crystal & symmetry & experiment & functional & bulk modulus [GPa] \\
\hline
Sb & Pm-3m & Sb (trigonal, R-3m): bulk modulus 40.4 GPa (single crystal, 295 K, Reuss value from single-crystal elastic constants) & PBEsol & 64 \\
niobium mononitride (NbN) & I4$_{1}$md & NbN (hexagonal epsilon-NbN, P63/mmc): bulk modulus 373.3 GPa (ceramic, 300 K, ultrasonic interferometry) & PBE & 314 \\
FeCrB$_{8}$ & P2/m & - & MACE-MPA-0 (machine-learned potential) & 275 \\
TaMo$_{2}$VC$_{4}$ & R3m & - & PET-OMAD-S (machine-learned potential) & 311 \\